Simulation summary

Compound & Symmetry & Case & expt. & Theory & Remark & Result \\
\hline
wurtzite zinc(II) oxide & - & - & band gap 3.37 eV (powder, 10 K, photoluminescence) & HSE06@PBE & - & calculated band gap 2.46 eV \\
tetragonal PbSrNb₂O₆(100) & No. 121 & d_slab = 11.5 Å & - & DFT (PBE) & - & mean distance to the closest neighbouring atom 2.087 Å; z_max − z_min of the slab's atomic positions 11.63 Å; shortest interatomic distance 1.851 Å \\
monoclinic CdZn₃S₃Se & No. 8 & Sb-on-Se substitution, ε_biaxial = +1.6%, strain plane (001) in the ordered-cell basis, doping level 1/4 & - & r²SCAN+rVV10 & doubtful & net μ_spin per cell 0.111 μ_B; highest spin moment of any atom 0.023 μ_B \\
NaBiS2 & R-3m & (11-20) surface, 8.0 Å film & - & WC & - & CBM depth below vacuum 2.98 eV \\
β-zirconium monosilicide(010) & No. 63 & d_slab = 14.8 Å & - & DFT-LDA & - & work function Φ 3.15 eV \\
orthorhombic TiVSi₄(010) & No. 38 & d_slab = 3.5 Å & - & DFT (PBEsol) & - & electronic density of states near the Fermi level (within about 0.2 eV) 1.256 states/eV per atom \\
ScGe2SbSe5 & P3m1 & - & - & rSCAN & doubtful & electron effective mass m* 0.31 mₑ \\
monoclinic TiAu₄ & No. 12 & Mo-on-Ti substitution, 1 of 6 replaced & - & r2SCAN meta-GGA & doubtful: it includes the strain energy of another functional's geometry & substitution energy E_sub 2.72 eV \\
zinc blende gallium(III) nitride(110) & - & d_slab = 7.9 Å & - & DFT (PBEsol) & - & surface energy γ 1.96 J m⁻² \\
monoclinic ThPd₄Al₈ & No. 12 & Fe-on-Pd substitution, 1 of 8 replaced & - & PET-OMat-S (machine-learned potential) & - & substitution energy E_sub 1.06 eV \\
Bi3Sb3Se3Te2S4 & - & sheet & - & DFT (PBEsol) & - & CBM depth below vacuum 4.89 eV \\
L12 MnNi₃(111) & - & d_slab = 6.2 Å & - & RPBE & doubtful: it includes the strain energy of another functional's geometry & surface energy γ 1.80 J m⁻² \\
δ-GaSe & P63mc & sheet, 4 layers & - & MACE-MPA-0+D3(BJ) (machine-learned potential) & - & cleaving energy 0.34 J m⁻² \\
rhombohedral lithium bismuthate (LiBiO₃) & No. 167 & - & LiBiO3 (Pccn): optical gap 1.63 eV (diffuse reflectance) & DFT (PBE) & - & calculated band gap 0.63 eV \\
tetragonal NbRu₂Al & No. 123 & neutral missing Ru atom, 32 atoms per supercell & - & DFT (PBEsol) & - & electronic density of states near the Fermi level (within about 0.4 eV) 0.358 states/eV per atom \\
tetragonal MnPdNiAl & No. 99 & - & - & DFT (PBE) & - & minimum optical phonon frequency ω_min at the Γ point (imaginary modes negative) 128.5 cm⁻¹ \\
rhombohedral PdCoOS & No. 160 & N-on-O substitution, 1 of 7 replaced & - & LAK & - & electronic density of states near the Fermi level (within about 0.4 eV) 0.360 states/eV per atom \\
CdHg4Te5 & F222 & Ag substituting for Hg (site 1 of 2), 1 in 12 & - & r2SCAN meta-GGA & - & substitution energy E_sub 0.57 eV \\
rutile NiF2 & P42/mnm & Ga substituting for Ni, 1 in 8 & undoped NiF2 (P42/mnm): band gap 9.0 eV & DFT (PBEsol) & doubtful: the moment doesn't fit the electron count, so bands are partly filled on this k-mesh & calculated maximum bandgap in the neighbourhood of the Fermi energy 0.812 eV; calculated energy separation between the highest filled and lowest empty states 0.000 eV \\
CrIBr2 & - & sheet & - & vdW-DF2 & - & CBM depth below vacuum 4.52 eV \\
cubic K3Sb & Fm-3m & - & band gap 1.4 eV (cubic, p-type) & HSE06 hybrid DFT & - & calculated maximum bandgap in the neighbourhood of the Fermi energy 1.519 eV; calculated energy separation between the highest filled and lowest empty states 1.519 eV \\
SnGeTe2 & R3m & (11-20) surface, 10.7 Å film & - & DFT (PBEsol) & - & ionization potential (IP) 4.60 eV \\
orthorhombic Ag₂In₂TeSe₃ & No. 42 & - & - & DFT (PBEsol) & - & bulk elastic modulus 51 GPa \\
rhombohedral MgScAlO₄(112̄0) & No. 160 & d_slab = 6.5 Å & - & DFT (PBE) & - & mean distance to the closest neighbouring atom 1.898 Å; z_max − z_min of the slab's atomic positions 5.278 Å; shortest interatomic distance 1.778 Å \\